Calculated properties

AgAuPdSn [P3m1] / r²SCAN / theoretical band gap: 0.0 eV
hcp Ni / LDA / density of states within about 0.2 eV of the Fermi energy: 2.030 states/eV per atom / average electron speed at the Fermi level: 1.916 10⁵ m/s / spin polarization near the Fermi level: -82.15 % / largest on-site spin moment: 0.572 μB; vs observed: Ni (Fm-3m): ordered moment 0.6 μB (for Ni, reduced to saturation at 0 K)
Nb4Ru [C2/m] / MACE-MPA-0 (machine-learned potential) / arithmetic mean of the Voigt and Reuss shear moduli: 63.48 GPa / VRH Young's modulus: 174.2 GPa / Poisson's ratio from the Hill-averaged bulk and shear moduli: 0.372 / isotropic aggregate V_P: 5.858 km/s / transverse wave speed c_T in a polycrystalline solid: 2.643 km/s / θ_D from elastic constants: 343.2 K; vs observed: Nb0.8Ru0.2 (alloy, Im-3m): Debye temperature 330 K
Rb2KCu3AsP [R3m] / r2SCAN+D3(BJ) (remark: doubtful: it includes the strain energy of another functional's geometry) / mixing enthalpy with respect to R-3m Rb2KCu3As2 and R-3m Rb2KCu3P2: 0.294 meV atom⁻¹
Ag9Cu [P4/m], (110) face, 9.0 Å thick film / EAM (force field) / surface energy per unit area: 1.1 J m-2
Y2TaPt9 [P4/mmm], Zr substituting for Y, 1 in 4 / GGA-PBEsol / cell parameter a: 4.014 Å / cell parameter along the c axis: 12.05 Å / average distance from the impurity site to the 12 nearest atoms: 2.845 Å / per-atom volume change ΔV/V_0: -0.784 %
L12 TiPd3 [Pm-3m], (311) surface, 7.0 Å film / GGA-PBEsol / surface energy per unit area: 2.2 J m-2
Cu4Mg2SiGeSe8 [Amm2] / HSE / cell volume per atom: 23 A^3/atom
PdAuSb2 [P-3m1], (10-10) surface, 14.7 Å film / r²SCAN / mean nearest-neighbour distance: 2.737 Å / separation of the film's two opposite outermost atomic planes: 13.20 Å / minimum interatomic distance: 2.693 Å
NbVMoSi [Ama2] / r²SCAN / density of states within about 0.4 eV of the Fermi energy: 0.700 states/eV per atom / arithmetic mean of the Voigt and Reuss shear moduli: 118.4 GPa / VRH Young's modulus: 300.9 GPa / mixing enthalpy with respect to P42/mmc V2MoSi and P42/mmc Nb2MoSi: 15.41 meV atom⁻¹ / Poisson's ratio from the Hill-averaged bulk and shear moduli: 0.271 / isotropic aggregate V_P: 7.037 km/s
InGaAl2P2SbAs [Cm] / r2SCAN+rVV10 / cell volume per atom: 24 A^3/atom
Ba2Zr3O8 [C2/m] / GGA-PBEsol (remark: doubtful) / hole conductivity effective mass (directional harmonic mean): 2.683 m_0
RhMoO5 [Pmma] / r²SCAN / density of states within about 0.4 eV of the Fermi energy: 0.296 states/eV per atom / spin polarization near the Fermi level: 14.73 % / largest on-site spin moment: 0.301 μB
SnGe6Si [Amm2], neutral Ge-on-Si antisite, 32-atom cell, from the pure elements / LDA (remark: doubtful: it includes the strain energy of another functional's geometry) / defect formation energy: -0.1 eV
CaBi2S4, neutral S monovacancy (6-fold site) in a sheet, 28-atom host supercell / HISS (remark: doubtful) / VBM depth below vacuum: 5.5 eV
L21 ZrCu2In, (110) face, 6.7 Å thick film / GGA-PBEsol / work function Φ: 4.5 eV
KBaSb [P31m], Sn at the Sb position (next to 3 Ba and 6 K), 1 out of 18 / GGA-PBEsol / M_tot per cell: 1 μB / largest on-site spin moment: 0.441 μB
PtPd2Au [R-3m], (11-20) face, 11.1 Å thick film / r2SCAN+SOC / theoretical band gap: 0.0 eV
TaCo2Ni [I-4m2], (100) face, 3.6 Å thick film / vdW-DF-cx (remark: doubtful) / work function Φ: 4.0 eV
Ge2ZrF8 [C2/m], isolated sheet, 1 ML / r2SCAN+rVV10 / mean nearest-neighbour distance: 1.952 Å / geometric thickness (center to center of the outermost atoms): 2.812 Å / cell parameter a: 7.232 Å / lattice constant b: 9.113 Å
CaMgAu2 [P4/mmm], (110) face, 12.1 Å thick film / TM / theoretical band gap: 0.0 eV
Sn2Ge4TeS5 [Pm] / TM (remark: doubtful: it includes the strain energy of another functional's geometry) / mixing enthalpy with respect to P21/m SnGe2Te3 and P21/m SnGe2S3: 26.66 meV atom⁻¹
BaYZn2Ge2 [P-3m1], (11-20) surface, 8.5 Å film / r2SCAN+SOC / work function Φ: 3.3 eV
AgCNS [Pnnm], Hg at the Ag position, 1 out of 8 / BLYP (remark: doubtful: the moment doesn't fit the electron count, so bands are partly filled on this k-mesh) / M_tot per cell: 0.779 μB / largest on-site spin moment: 0.239 μB
In3Se4, neutral Se monovacancy (6-fold site) in a sheet, supercell of 28 atoms, under indium-rich conditions / GGA-PBEsol / defect formation energy: 1.1 eV
BaSrTiSe4 [P21/m], neutral Ba monovacancy, 28-atom supercell, elemental reference states / PET-MAD-S 1.6+D3(BJ) (machine-learned potential) / defect formation energy: 7.2 eV
CrFe2Pd8 [C2/m] / GGA-PBEsol (remark: not the ground state) / isotropic aggregate V_P: 5.044 km/s / transverse wave speed c_T in a polycrystalline solid: 2.521 km/s / θ_D from elastic constants: 349.1 K
Cs2PdI2Cl4 [I4/mmm], neutral Cs monovacancy, 36-atom supercell, elemental reference states / MACE-MPA-0+D3(BJ) (machine-learned potential) / defect formation energy: 4.3 eV
Fe4As3PSe4 [P1] / GGA-PBEsol / hole conductivity effective mass (directional harmonic mean): 1.437 m_0 / mixing enthalpy with respect to P21/c FePSe and P21/c FeAsSe: 8.052 meV atom⁻¹
SnPb2Si3C4Ge2 [P1] / PET-OMat-S (machine-learned potential) / cell volume per atom: 18 A^3/atom
rock-salt BaO [Fm-3m] / vdW-DF-C09 (remark: doubtful: it includes the strain energy of another functional's geometry) / ΔE_f: -2.9 eV/atom; vs observed: formation enthalpy -133.5 kcal/mol (298 K)
Y3CuAl3 [P-1], Si at the Al position (next to 2 Al), 1 out of 12 / LDA (remark: doubtful: it includes the strain energy of another functional's geometry) / energy of substitution: -1.2 eV